DFT results

Task: estimate the DFT (r2SCAN) result for Zr3Pt4Sb4 (I-42m).
Answer: energy of formation -1.02 eV/atom

Task: estimate the r2SCAN+U result for a neutral Ni vacancy (V_Ni) in rhombohedral NiSnB2O6 (R-3, No. 148) (Ni-rich conditions).
Answer: defect formation energy 6.73 eV

Q: What does DFT (r2SCAN) give for the (103) surface of V4W3 (I4/mmm)?
A: The work function is 4.12 eV.

Task: estimate the DFT (r2SCAN) result for Co2VGa (Fm-3m) (elements: metals).
Answer: energy of the cheapest swap of two unlike atoms 1.39 eV

Q: What does hybrid DFT (HSE06) give for Pb2SnO4 (P42/mbc)?
A: The theoretical least direct gap is 3.33 eV.

Task: estimate the DFT (r2SCAN) result for monoclinic gallium zirconium telluride GaZr3Te3 (P2_1/m, No. 11).
Answer: density 6.51 g/cm³, energy above competing phases 71 meV/atom, cohesive energy 4.73 eV/atom and states at Fermi level 0.35 per eV per atom

Task: estimate the hybrid DFT (HSE06) result for Ag2CdSiS4 (I-42m).
Answer: theoretical least direct gap 2.28 eV and theoretical band gap with spin-orbit coupling 2.14 eV
In experiments on Ag2CdSiS4 (Pmn21), the band gap is 2.56 eV (powder, diffuse reflectance).

Task: estimate the r2SCAN+U result for tetragonal barium chromium tungsten oxide Ba2CrWO6 (I4/mmm, No. 139).
Answer: energy of formation -2.75 eV/atom

Q: What does r2SCAN+rVV10 give for cubic magnesium chromium selenide MgCr2Se4 (Fd-3m, No. 227)?
A: The largest atomic moment is 2.94 μB, the magnetisation is 0.46 T and the lead of parallel spins over the best other order is 14 meV per magnetic atom.

Task: estimate the DFT (r2SCAN) result for the tetragonal silver cadmium aluminum telluride AgCdAlTe3(110) surface (I-42d, No. 122).
Answer: ionization energy 5.59 eV

Q: What does HSE06 with spin-orbit coupling where it matters, at 300 K give for monoclinic copper cadmium aluminum telluride CuCdAlTe3 (Cm, No. 8)?
A: The density-of-states mass of the holes in HSE06 is 0.46 mₑ.

Task: estimate the DFT (r2SCAN) result for tetragonal HgAg2SiS4 (I-42m, No. 121).
Answer: theoretical band gap 0.81 eV

Task: estimate the r2SCAN+rVV10 result for tetragonal Zr2GeSiTe2 (P-4m2, No. 115).
Answer: energy of formation -0.91 eV/atom

Q: What does DFT (r2SCAN) give for rhombohedral Lu-Pt compound Lu3Pt4 (R-3, No. 148)?
A: The shear modulus is 35 GPa and the Young's modulus is 98 GPa.

Q: What does the study of doping limits (r2SCAN, against HSE06's band edges) give for orthorhombic Ga5As3Te3 (Pmm2, No. 25)?
A: The n-type doping limit below the conduction-band bottom is 0.062 eV and the p-type doping limit above the valence-band top is -0.75 eV.

Q: What does r2SCANh give for CrSi2-type tantalum digermanide?
A: The volume is 15.9 Å³/atom.
In experiments on it, the volume is 15.79 Å³/atom (diffraction).

Q: What does DFT (r2SCAN) give for Ca6VO8 (Fm-3m) (remark: the magnetic order is undecided)?
A: The largest atomic moment is 0.79 μB, the magnetisation is 0.00 T and the lead of parallel spins over the best other order is -1 meV per magnetic atom.

Q: What does DFT (r2SCAN) give for the triclinic Ag23LiS8F8(01-1) surface (P1, No. 1) (remark: perhaps lowered by a distortion)?
A: The surface energy is 0.38 J/m2.

Task: estimate the the study of a defect (r2SCAN, against HSE06's band edges) result for a Ni interstitial (Ni_i) in rhombohedral bismuth scandium oxide Bi3ScO6 (R-3, No. 148).
Answer: defect's formation energy in mid-gap, under the growth that favours it 1.19 eV and interstitial's formation energy in mid-gap, from its element 0.99 eV

Q: What does rev-vdW-DF2 give for tetragonal lead indium iodide Pb2InI5 (I4/mcm, No. 140)?
A: The volume is 37.0 Å³/atom.

Task: estimate the DFT (r2SCAN) result for kappa-aluminium oxide.
Answer: shear modulus 117 GPa and Young's modulus 298 GPa
When Al2O3 (corundum, R-3c) is measured, the shear modulus is 163 GPa (polycrystal, 298 K). When Al2O3 (phase not stated) is measured, the Young's modulus is 380 GPa (fiber).

Task: estimate the DFT (r2SCAN) result for triclinic terbium gold oxide Tb3AuO6 (P-1, No. 2) (remark: 4f moments left out).
Answer: net moment 0.00 μB/atom

Q: What does r2SCAN+U give for monoclinic Nb2Sn3Ni3Li4O16 (Cm, No. 8)?
A: The density is 5.38 g/cm³ and the energy above competing phases is 40 meV/atom.

Q: What does HSE06 with spin-orbit coupling where it matters, averaged at 300 K, over all directions give for hexagonal indium gallium sulfide InGaS3 (P6_1, No. 169)?
A: The mean hole mass in HSE06 is 3.03 mₑ.

Task: estimate the HSEsol result for rhombohedral yttrium indium gallium telluride Y7In8GaTe16 (R-3m, No. 166).
Answer: density 5.97 g/cm³ and energy above competing phases 59 meV/atom

Q: What does DFT (r2SCAN) give for monoclinic Ba-Pd-Zn compound Ba3PdZn2 (C2/m, No. 12)?
A: The volume is 35.0 Å³/atom.

Task: estimate the DFT (r2SCAN) result for ReB2-type MnB2 (P63/mmc).
Answer: volume 7.7 Å³/atom
As measured, MnB2 (P6/mmm) has a volume of 7.93 Å³/atom (diffraction).

Task: estimate the DFT (r2SCAN) result for rhombohedral hafnium molybdenum carbide HfMoC2 (R3m, No. 160).
Answer: theoretical band gap 0.00 eV

Q: What does band alignment in G0W0 (on r2SCAN's bands) give for the rhombohedral mercury gallium selenide HgGa2Se2(0001) surface (R-3m, No. 166)?
A: The ionisation energy by G0W0 is 6.33 eV, the electron affinity by G0W0 is 4.23 eV, the barrier for holes from GaAs by G0W0 at the most stable face is 0.59 eV, the limiting barrier from GaAs by G0W0 is -0.07 eV and the barrier for electrons from GaAs by G0W0 at the most stable face is -0.07 eV.

Task: estimate the r2SCAN+rVV10 result for cubic lanthanum gallium oxide La3GaO (Pm-3m, No. 221).
Answer: net moment 0.00 μB/atom

Q: What does r2SCAN+rVV10 give for monoclinic ScLuO2I2 (C2/m, No. 12)?
A: The net moment is 0.00 μB/atom.

Task: estimate the DFT (r2SCAN) result for the tetragonal Ca-Ir compound Ca2Ir(110) surface (I4/mcm, No. 140).
Answer: work function 2.64 eV